| Compound | Symmetry | experiment | Method | Remark | ΔH_f [eV/atom] |
|---|---|---|---|---|---|
| La6Bi3PS2 | C2/m | - | PBEsol | - | -1.50 |
| Mo3C | Pnma | - | PBEsol | - | -0.03 |
| W2Ni | I4/mcm | - | PET-OMat-S (machine-learned potential) | - | 0.08 |
| IrCo6Pt5 | Cmmm | - | SevenNet-l3i5 (machine-learned potential) | - | -0.08 |
| V2TaIr9 | P4/mmm | - | HSE06 | - | -0.68 |
| Hg2SnGeBi3P | P1 | - | PBEsol | - | 0.13 |
| Cu2TiSe2Te | Imm2 | - | r²SCAN+rVV10 | - | -0.52 |
| Sr3ZnBi2O9 | P-3m1 | - | HSE06 | - | -1.72 |
| BeAg2SiTeSe3 | P1 | - | PBEsol | - | -0.30 |
| IrPO2F6 | Cmmm | - | r²SCAN+D3(BJ) | - | -1.54 |
| TiV2W | Immm | - | MACE-MPA-0 (machine-learned potential) | - | 0.00 |
| TlInCuCl2Br2 | Cmcm | - | WC | - | -0.81 |
| SnCl2 (tin dichloride) | P-3m1 | SnCl2 (Pnma): formation enthalpy = -325.1 kJ/mol, or -1.123 eV/atom (298 K, tabulated standard enthalpy of formation) | LAK | doubtful: it includes the strain energy of another functional's geometry | -1.15 |
| RhCo2CuAl4 | R-3m | - | BLYP | doubtful: it includes the strain energy of another functional's geometry | -0.56 |
| Al8P5Sb3 | Amm2 | - | PET-OMat-S (machine-learned potential) | - | -0.39 |
| V4GaGe | P4/mmm | - | r2SCAN | - | -0.30 |